First-principles data

stannite CZGS [I-42m, #121] by PBEsol → density 4.492 g/cm³, mean distance to the nearest neighbour 2.266 Å, lattice constant a 5.256 Å, lattice constant c 10.53 Å, mean distance from the S site to its 4 nearest neighbours 2.278 Å [lab value: density 4.354 g/cm³ (stannite, 300 K, X-ray), a = 5.34 Å]